## LaSc3N4 (Cmmm), Imma order with 42% unlike pairs
PET-OMAD-S (machine-learned potential) results
average volume per atom: 12.9 Å3/atom

## L10 FeNi, 3 GPa
EAM (force field) results
average volume per atom: 10.2 Å3/atom
measured: FeNi (P4/mmm) at ambient pressure: volume 11.49 Å³/atom (diffraction)